First-principles data

crystal & space group & case & functional & remark & result & lab value \\
\hline
Mg2Hg3ZnS6 & P3m1 & at 1 GPa & AM05 & - & orientationally averaged effective hole mass (harmonic average) 0.341 m0 & - \\
Ca2RuAu3O6 & C2/m, No. 12 & - & DFT (PBEsol) & - & total magnetic moment per atom 0.18 μ_B/atom & - \\
MoFeB2 & Pnma, No. 62 & - & mBEEF & - & near-Fermi-level density of states (DOS, window half-width ≈ 0.4 eV) 0.490 states/eV per atom & - \\
Ba4SbTe2I & I4/mmm, No. 139 & - & r2SCAN meta-GGA & - & average volume per atom 44.7 Å³ per atom & - \\
Cu2AlIn5P4S4 & I-42m, No. 121 & - & r2SCAN meta-GGA & - & formation energy per atom -0.54 eV/atom & - \\
Ta2MoGe2Si4 & C2, No. 5 & - & r2SCAN meta-GGA & - & formation energy per atom -0.30 eV/atom & - \\
Hg7Ag2 & P-31m, No. 162 & - & HSE06 hybrid DFT & - & near-Fermi-level density of states (DOS, window half-width ≈ 0.2 eV) 0.282 states/eV per atom & - \\
Pb2CdS2Se & C2/m, No. 12 & - & r2SCAN meta-GGA & - & calculated band gap 0.77 eV & - \\
Sc2RuNi & Fm-3m & - & r2SCAN meta-GGA & - & calculated band gap 0.00 eV & - \\
BeCd3Se2Te2 & Pmm2, No. 25 & on the lattice of BeHg3Se2Te2 & AM05 & - & strong optical absorption onset E_onset at 10 μm⁻¹ 2.135 eV; reflectivity R(λ = 589 nm) 28.76 %; refractive index at 589 nm 3.246; 589 nm extinction coefficient 0.445; refractive index at 193 nm 1.597; 193 nm extinction coefficient 2.120 & - \\
MoCu3Se4 & P-43m, No. 215 & - & r2SCAN meta-GGA & - & bulk modulus K 36 GPa & - \\
LaIrSbO6 & P312 & -1.5% biaxial strain in the (0001) plane & LDA (VWN) & - & near-Fermi-level density of states (DOS, window half-width ≈ 0.2 eV) 0.633 states/eV per atom; spin polarization near EF -63.43 %; largest local magnetic moment (spin contribution) 0.497 Bohr magnetons & - \\
Pd2CoSn & F-43m, No. 216 & - & SevenNet-0 (machine-learned potential) & - & average volume per atom 15.6 Å³ per atom & - \\
chalcopyrite CuBSe2 & I-42d & -4.5% biaxial strain in the (001) plane & HSE06 hybrid DFT & - & lattice parameter a 5.083 Å; c 10.03 Å; density ρ 5.954 g/cm3; mean nearest-neighbour distance 2.131 Å; shortest center-to-vertex distance in the Se coordination polyhedron 2.062 Å; distance from selenium to the furthest atom in its first coordination sphere 2.062 Å & - \\
V3Pt5 & P4/mmm, No. 123 & - & PET-OMat-S (machine-learned potential) & - & elastic constant C44 97.30 GPa; Poisson's ratio νH in the Hill approximation 0.302; longitudinal wave speed cL in a polycrystal 4.700 km s⁻¹; polycrystalline transverse sound velocity 2.502 km s⁻¹; θD^el 340.5 K & - \\
Zn3P2O8 & P-1 & - & DFT (PBEsol) & - & formation energy per atom -1.97 eV/atom & Zn3P2O8 (phase not stated): formation enthalpy = -2892 kJ/mol (298 K) \\
Cd4Hg3S6Se & R3m, No. 160 & - & r2SCAN meta-GGA & - & orientationally averaged effective hole mass (harmonic average) 0.190 m0 & - \\
Zr2GaB & R-3m, No. 166 & +0.5% biaxial strain in the (11-20) plane & r2SCAN meta-GGA & - & c 20.47 Å; density ρ 6.123 g/cm3; mean nearest-neighbour distance 2.525 Å; shortest center-to-vertex distance in the Zr coordination polyhedron 2.405 Å; distance from zirconium to the furthest atom in its first coordination sphere 2.416 Å; lattice strain perpendicular to the (11-20) planes -0.329 % & - \\
ZnSnAsP & I212121 & +3.6% uniaxial strain along [100] & HSE06 hybrid DFT & - & CBM effective mass 0.07 m0 & - \\
CaFeNiSi2 & I-4m2 & -1% biaxial strain in the (001) plane & WC & - & average volume per atom 14.6 Å³ per atom & - \\
Cu2NiAl2B2 & Cmmm & - & DFT (PBEsol) & - & average volume per atom 10.7 Å³ per atom & - \\
TiNi2Si6 & P-3m1 & - & MACE-MPA-0 (machine-learned potential) & - & elastic constant C44 70.26 GPa; Poisson's ratio νH in the Hill approximation 0.303; longitudinal wave speed cL in a polycrystal 7.058 km s⁻¹; polycrystalline transverse sound velocity 3.751 km s⁻¹; θD^el 511.9 K & - \\
La4Pb2O & I4/mmm & on the lattice of La4Sn2O & DFT (PBEsol) & - & calculated band gap 0.00 eV & - \\
VMnFeGa & F-43m, No. 216 & +3.6% uniaxial strain along [111], other dimensions held & MS-B86bl & doubtful & total magnetic moment per atom 0.25 μ_B/atom & unstrained VMnFeGa (alloy, disordered L2_1-type Heusler, Fe/Mn mixed 50:50, Fm-3m): saturation moment per atom = 0.23 μB (5 K, isothermal magnetization) \\